Simulation summary

Q: What does r²SCAN+rVV10 give for VOF3(010) surface (Cc)?
A: The ionization potential (IP) is 10.3 eV.

Task: estimate the r²SCAN+rVV10 result for Cs2Te (Pnma).
Answer: ΔEf -1.3 eV atom⁻¹
Measurements on it find a formation enthalpy of -1.254 eV per atom (at 298.15 K, by solution calorimetry).